Simulation summary

When Cu$_{7}$Ni (space group C2/m) is calculated with r2SCAN meta-GGA (remark: doubtful: it includes the strain energy of another functional's geometry), the ΔE$_{f}$ is 0.01 eV per atom. When Lu$_{2}$O$_{7}$Si$_{2}$ (space group Fd-3m) (+1% uniaxial strain along [110], other dimensions held) is calculated with MACE-MPA-0 (machine-learned potential), the ΔE vs. the undeformed cell is 1.126 meV/atom and the uniaxial stress (+ tensile, − compressive) is 3.595 GPa. When BGaNSb (space group P3m1) is calculated with LDA (VWN), the N(E) within ~0.2 eV of E$_{F}$ is 0.143 states/eV per atom. We ran DFT (PBEsol) on a 2D slab of MoNbSe$_{2}$Te$_{2}$ (-3% biaxial strain in its plane) (remark: doubtful) and found that its work function φ is 4.96 eV. When rutile O$_{2}$Sn (-2.4% biaxial strain in the (110) plane) is calculated with DFT (PBEsol), the ΔE vs. the undeformed cell is 24.68 meV/atom and the mean in-plane normal stress in the tension-positive convention is -14.08 GPa. In experiments on Si0.5Ge0.5 (diamond-type random alloy, Fd-3m), the highest zone-centre phonon is 490 cm⁻¹ (film, 300 K, Raman scattering). We ran DFT (PBEsol) on SiGe (space group R-3m) (remark: without LO-TO splitting) and found that its ω$_{max}$(Γ) is 468 cm^-1. We ran r2SCAN meta-GGA on Ge$_{4}$SSe$_{7}$ (space group C2) (+1.5% biaxial strain in the (010) plane) (remark: doubtful) and found that its orientationally averaged effective hole mass (harmonic average) is 0.548 m_0. When Mo$_{2}$Si$_{4}$TiZr (space group Pmm2) (-2% uniaxial strain along [001]) is calculated with r2SCAN meta-GGA, the cell parameter a is 3.046 angstrom, the b-axis length is 7.938 angstrom, the lattice constant c is 5.173 angstrom, the ρ is 5.886 g/cm^3, the mean nearest-neighbor separation is 2.577 angstrom and the shortest bond length from Mo to its first coordination sphere is 2.507 angstrom. Experimentally, GeO4Zr (I41/a) has a bulk modulus of 238 GPa. We ran PW91 on GeO$_{4}$Zr (space group Cmmm) and found that its bulk elastic modulus is 195 GPa. We ran PBE+U on Mn$_{4}$O$_{13}$Sn$_{4}$ (space group F-43m) and found that its atomic volume is 11.7 Å³/atom. When Ag$_{2}$Pt$_{3}$Ru$_{5}$ (space group Cmmm) (+1.5% uniaxial strain along [100]) is calculated with CHGNet 0.3.0 (machine-learned potential), the ΔE vs. the undeformed cell is 0.526 meV/atom and the uniaxial stress (+ tensile, − compressive) is 0.753 GPa. We ran HSE06 hybrid DFT on marcasite FeS2 (space group Pnnm) (+3% biaxial strain in the (001) plane) and found that its theoretical band gap E$_{g}$ is 1.88 eV.